Crystal & Space group & System & Method & Remark & Result & experimental value \\
\hline
MgZnO2 & Cm & Cm order with 54% unlike pairs & HSE06 & doubtful: it includes the strain energy of another functional's geometry & total-energy difference E − E(ordered Pmn21) -0.466 meV per atom & - \\
NbWTe4 & - & sheet, +3% uniaxial strain along a shortest lattice vector, other dimensions held & LDA & doubtful: the average over energy may be far from the value at the Fermi level itself, and can even change the other way & average DOS within approximately ±0.2 eV of the Fermi level 0.701 states/eV per atom & - \\
Mo3ReS8 & Imm2 & - & r2SCAN+D3(BJ) & - & cell volume per atom 18 Å^3/atom & - \\
potassium bromide (K2Br3) & R-3c & - & PBEsol & - & cell volume per atom 35 Å^3/atom & - \\
PtCoNi6 & R-3m & - & PBEsol & - & cell volume per atom 11 Å^3/atom & - \\
Mg2CeLa & Fm-3m & -1% biaxial strain in the (001) plane & PET-OMat-S (machine-learned potential) & - & strain energy E_s 0.471 meV per atom; avg. in-plane stress (+ = tension) -0.251 GPa & - \\
MgAg2Al intermetallic & Fm-3m & lattice parameters set to MgAg2Cd values & PBE & - & mean nearest-neighbor separation 2.908 Å; mean bond length between the Al site and its 8 nearest neighbours 2.908 Å & - \\
NiAgAl3 intermetallic & P3m1 & - & PET-OMAD-S (machine-learned potential) & - & cell volume per atom 15 Å^3/atom & - \\
Mn2RuCo intermetallic & Pmmm & - & LDA & - & formation energy from the elements 0.3 eV per atom & - \\
iron cobalt nickel boride (Fe2CoNiB4) & Pm & - & PBEsol & - & magnetic moment 0.1 μ_B/atom & - \\
hafnium zirconium titanium selenide (Hf2ZrTiSe8) & P-42m & - & PBEsol & - & formation energy from the elements -1.0 eV per atom & - \\
Al2AsSb & P3m1 & (0001) in-plane biaxial strain of -3% & PET-OMat-S (machine-learned potential) & - & cell volume per atom 26 Å^3/atom & - \\
tantalum tungsten carbide (Ta2WC3) & C2/m & +2.4% uniaxial deformation along [010] & PBEsol & doubtful & strain energy E_s 8.743 meV per atom & - \\
HZO & Pmmn & - & PBE & - & a-axis length 3.605 Å; b lattice parameter 3.606 Å; unit-cell parameter c 10.51 Å; density 8.113 g cm⁻³; mean nearest-neighbor separation 2.071 Å; shortest Zr–X distance (X in the first shell) 2.076 Å & - \\
vanadium hafnium tantalum sulfide (VHfTaS6) & P3m1 & - & PBE+D3(BJ) & - & cell volume per atom 19 Å^3/atom & - \\
Cu2AsBr & P3m1 & - & PBE & - & cell volume per atom 21 Å^3/atom & - \\
LaB12Pb & P4/mmm & - & LDA & - & average DOS within approximately ±0.4 eV of the Fermi level 0.094 states/eV per atom & - \\
MoSSe & P-6m2 & 30% unlike-species pairs, P-6m2 ordering & PBE+D3(BJ) & - & calculated VBM–CBM gap 0.7 eV & MoSSe (Janus 1H monolayer, P3m1): optical gap = 1.75 eV (monolayer, 77 K, photoluminescence) \\
AlGa5P4As2 & Cm & - & HSE06@PBE & - & calculated VBM–CBM gap 2.1 eV & - \\
Bi8Te9 & R-3m & on the lattice of Sb8Te9 & PBE+D3(BJ) & - & mean nearest-neighbor separation 3.053 Å; mean first-shell distance at the Bi site 3.089 Å & - \\
zinc silicon nitride & P3m1 & (0001) in-plane biaxial strain of +1.5% & HSE06@PBE & - & calculated smallest direct gap 2.089 eV & - \\
CdSnZnO3 & Pmm2 & - & PBE & - & calculated VBM–CBM gap 0.5 eV & - \\
Al3B2P2As3 & R3m & (11-20) in-plane biaxial strain of -1% & PBE & - & reciprocal of the direction-averaged inverse hole effective mass 0.295 mₑ; strain energy E_s 2.451 meV per atom; avg. in-plane stress (+ = tension) -2.104 GPa & - \\
1T-hafnium diselenide & - & +0.8% uniaxial deformation along [11-20] & PBE+D3(BJ) & - & wavenumber of the lowest-lying optical phonon at the Brillouin zone centre (negative if imaginary) 97.10 cm⁻¹; mean clamped-ion dielectric constant 12.47 & unstrained HfSe2 (P-3m1): electronic permittivity = 8.05 (in the basal plane, infrared reflectivity) \\